GGA-PBEsol run on SnCdCu2S4 (P-3m1, No. 164), 5 GPa finished: volume = 21 Å³ per atom
SevenNet-0 (machine-learned potential) run on SnNbO4 (Cmmm, No. 65), 9 GPa finished: volume = 12 Å³ per atom
GGA-PBEsol run on SnPbSSe (R3m, No. 160) finished: volume = 26 Å³ per atom
GGA-PBEsol run on TiHf (C2, No. 5) finished: volume = 19 Å³ per atom
SevenNet-l3i5 (machine-learned potential) run on Rh3W (P63/mmc, No. 194), (0001) biaxial strain, ε = -1% finished: volume = 14 Å³ per atom [experimental value: unstrained Rh3W (P63/mmc): volume 14.00 Å³/atom (diffraction)]
PET-OMat-S (machine-learned potential) run on Ni3Au (Fm-3m) finished: volume = 13 Å³ per atom
MACE-MPA-0 (machine-learned potential) run on Co6TaTi (P4/mmm, No. 123), (100) biaxial strain, ε = +3% finished: volume = 12 Å³ per atom
DFT-LDA run on Zn3CdS4 (P3m1, No. 156) finished: volume = 20 Å³ per atom
Stillinger-Weber (force field) run on Cd8S7Se (P3m1, No. 156), under uniaxial strain of +3% in the [1-100] direction finished: volume = 26 Å³ per atom
GGA-PBEsol run on IrSrBaO4 (I4mm, No. 107) finished: volume = 14 Å³ per atom
PBE+rVV10L run on NbN (Fm-3m) finished: volume = 11 Å³ per atom [experimental value: volume 10.57 Å³/atom (diffraction)]
GGA-PBEsol run on cubic ZrO2 finished: volume = 11 Å³ per atom [experimental value: volume 11.34 Å³/atom (diffraction)]